First-principles data

* Hf2GeSiO8 (I-4m2, no. 119): PBE mean atomic volume 11 Å³ per atom
* xenotime-type scandium(III) phosphate: PBE mean atomic volume 11 Å³ per atom; vs observed: volume 10.43 Å³/atom (diffraction)